First-principles data

Within LDA, ordered Hf0.5Zr0.5N (space group #187) is found to have a lattice parameter a of 3.122 Å, a c-axis length of 5.380 Å, a volumetric mass density of 10.89 g/cc, a mean nearest-neighbor separation of 2.243 Å and a shortest interatomic distance d_min of 2.237 Å.
the (10-10) Mo2N surface (space group #194) (9.9 Å slab) was studied in PBE, where its average DOS within approximately ±0.2 eV of the Fermi level equals 0.723 states/eV per atom.
Within PBEsol, tetragonal BaO2 (space group I4/mmm) is found to have a cell volume per atom of 16.5 Å³/atom. In the lab, BaO2 (I4/mmm) shows a volume of 16.33 Å³/atom (diffraction).
An arsenic atom occupying a sulfur lattice site (As(S)) (next to 1 Ge and 2 Sn) in SnGeS3Se (space group #12) (on 1 of 12 sublattice sites) was studied in LDA, where its theoretical energy gap between occupied and unoccupied states equals 0.000 eV.
A copper atom occupying a palladium lattice site (Cu(Pd)) in pyrite-type PdSe2 (on 1 of 8 sublattice sites) was studied in PBE, where its average DOS within approximately ±0.4 eV of the Fermi level equals 0.560 states/eV per atom.
A 2D slab of 1T-NbS2 (layer count 1) was studied in PBE+D3(BJ), where its E_form equals -1.03 eV per atom.
The (10-10) surface of MnPdGe (space group P-62m) (10.0 Å film) was studied in LDA, where its mean nearest-neighbor separation equals 2.504 Å, its film thickness measured between the outermost atomic centers equals 8.268 Å and its shortest interatomic distance d_min equals 2.399 Å.
Within PBEsol, an yttrium atom occupying a magnesium lattice site (Y(Mg)) (site 1 of 3) in ordered Mg0.5Zn0.5O (space group #156) (on 1 of 9 sublattice sites) is found to have a lattice parameter a of 3.323 Å, a c-axis length of 15.31 Å, a mean dopant–neighbour distance over the 4 closest atoms of 2.154 Å and a lattice volume change on a per-atom basis of 2.926 %.